When tetragonal AlV<sub>5</sub> in P4/mmm is calculated with PET-OMat-S (machine-learned potential), the lowest optical phonon at the zone centre (negative if imaginary) is 95.09 cm⁻¹. We ran HISS on Mg5SSeTe3 in R3m and found that its volume is 29.6 Å³ per atom. When orthorhombic CuI<sub>2</sub>Li<sub>4</sub>N in Immm is calculated with hybrid DFT (HSE06), the lattice constant a is 3.810 Å, the lattice constant b is 6.719 Å, the lattice constant c is 12.46 Å, the density is 3.739 g/cm³ and the mean distance to the nearest neighbour is 2.174 Å. When AgZn2GaS4 in I-42m is calculated with vdW-DF3-opt2, the formation energy is -0.73 eV per atom. When TiNiSi4 in P4/mmm (-1.6% biaxial strain in the (100) plane) is calculated with WC, the density of states within about 0.2 eV of the Fermi level is 0.359 states/eV per atom. We ran hybrid DFT (HSE06) on tetragonal Au<sub>3</sub>CaTi<sub>2</sub> in P4/mmm (remark: doubtful) and found that its formation energy is -0.46 eV per atom. We ran OFR2 on tetragonal O<sub>4</sub>ScTa in I-4m2 (-1.5% [001] uniaxial strain) and found that its calculated band gap is 2.70 eV. When tetragonal As<sub>2</sub>CdK<sub>2</sub>Mg in P-4m2 is calculated with rMGGAC (remark: doubtful), the hole mass (harmonic mean over directions) is 0.629 m_e. When tetragonal Ni<sub>2</sub>P<sub>2</sub>Zr in I4/mmm ((100) plane strained biaxially by -1%) is calculated with DFT-PBEsol, the density of states within about 0.2 eV of the Fermi level is 0.346 states/eV per atom, the energy relative to the unstrained cell is 2.776 meV/atom and the mean in-plane stress, positive in tension is -3.695 GPa. We ran r2SCAN+rVV10 on monoclinic CdCo<sub>6</sub>In<sub>2</sub>Sc<sub>3</sub> in C2/m and found that its formation energy is -0.05 eV per atom. When tetragonal Ag<sub>2</sub>As<sub>2</sub>Ba in I4/mmm is calculated with WC, the volume is 23.0 Å³ per atom. When Ag2As2Ba (I4/mmm) is measured, the volume is 23.02 Å³/atom (295 K, diffraction). When Cu2In2Te3S in C2 is calculated with PET-OMAD-S (machine-learned potential), the shear modulus (Hill average) is 19.47 GPa, the Young's modulus (Hill average) is 52.03 GPa, the highest zone-centre vibration of the computed cell is 294.2 cm⁻¹, the energy of mixing from CuInS2 and CuInTe2 in the I-42d structure is 13.84 meV/atom, the Poisson's ratio (Hill average) is 0.336 and the longitudinal speed of sound in a polycrystal is 3.661 km/s.